Computed values

## RuPt$_{3}$Al$_{4}$ in P4/mmm, tetragonal
optPBE-vdW results
volume: 14 Å³/atom

## TaWMo$_{2}$C$_{4}$ in P3m1, trigonal, (0001) biaxial strain, ε = +2%
r2SCAN results
volume: 11 Å³/atom

## Sn$_{3}$Si$_{4}$Ge$_{7}$ in R3m, rhombohedral, R3m configuration, 14% heteroatomic pairs
PET-OMat-S (machine-learned potential) results
volume: 25 Å³/atom

## MnPt$_{7}$ in R-3m, rhombohedral
r2SCAN results
volume: 15 Å³/atom

## monoclinic ordered PbS₀.₁Se₀.₁Te₀.₈ in C2/m, #12
PET-OMat-S (machine-learned potential) results
volume: 34 Å³/atom

## Mg$_{4}$Ta$_{2}$O$_{9}$ in P321, trigonal
SevenNet-l3i5 (machine-learned potential) results
volume: 12 Å³/atom
expt.: Mg4Ta2O9 (P-3c1): volume 10.82 Å³/atom (diffraction)

## RaIrPdSe6 in P-6m2
PET-MAD-S 1.6 (machine-learned potential) results
remark: doubtful: it relaxed to a cell whose proportions differ from the given one's by over 8%
volume: 27 Å³/atom

## Cd$_{5}$Hg$_{2}$S$_{6}$Se in R3m, rhombohedral
Stillinger-Weber (force field) results
volume: 25 Å³/atom

## VTi$_{2}$Si$_{3}$C$_{6}$ in P3m1, trigonal, uniaxial strain ε = +1% along [11-20]
MACE-MPA-0 (machine-learned potential) results
volume: 12 Å³/atom

## C$_{14}$H$_{16}$Cu$_{2}$N$_{8}$S$_{4}$ in P-1, triclinic, at p = 1.5 GPa
r2SCAN+rVV10 results
volume: 10 Å³/atom
expt.: C14H16Cu2N8S4 (P-1) at ambient pressure: volume 11.05 Å³/atom (100 K, diffraction)

## In$_{3}$GaNSb$_{3}$ in Pm, monoclinic
PET-MAD-S 1.6 (machine-learned potential) results
volume: 27 Å³/atom

## HfRuSi in Pnma
r2SCAN results
volume: 16 Å³/atom

## C$_{5}$H$_{10}$F$_{6}$N$_{2}$O$_{4}$S$_{2}$ in P2$_{1}$/c, monoclinic
rVV10 results
volume: 11 Å³/atom
expt.: volume 11.18 Å³/atom (133 K, diffraction)

## ScPd$_{6}$Pb$_{2}$ in P-62m, hexagonal
HSE06 results
volume: 18 Å³/atom

## BaVI4 in P2/m
rev-vdW-DF2 results
volume: 40 Å³/atom

## Y3ScGeBiSe2 in Pm
r2SCAN+SOC results
volume: 25 Å³/atom

## VMn3Se6 in R-3
r2SCAN results
volume: 21 Å³/atom

## ZrCuSn in Pnma, orthorhombic
TM results
volume: 18 Å³/atom

## HfCo$_{5}$ in Cmmm, orthorhombic
PBEsol results
volume: 12 Å³/atom

## marcasite-type FeSe$_{2}$
rev-vdW-DF2 results
volume: 16 Å³/atom
expt.: volume 16.51 Å³/atom (148 K, diffraction)

## C9H5N in P-1, at 1 GPa
rVV10 results
volume: 10 Å³/atom
expt.: C9H5N (P-1) at ambient pressure: volume 11.57 Å³/atom (173 K, diffraction)

## C$_{2}$N$_{2}$S$_{3}$ in Pnma, orthorhombic
rVV10 results
volume: 19 Å³/atom
expt.: volume 19.37 Å³/atom (diffraction)

## SrSb$_{2}$ in P2$_{1}$/m, monoclinic
PBEsol results
volume: 30 Å³/atom

## CoPt$_{6}$Fe$_{5}$ in Cmmm, orthorhombic
PBEsol results
volume: 13 Å³/atom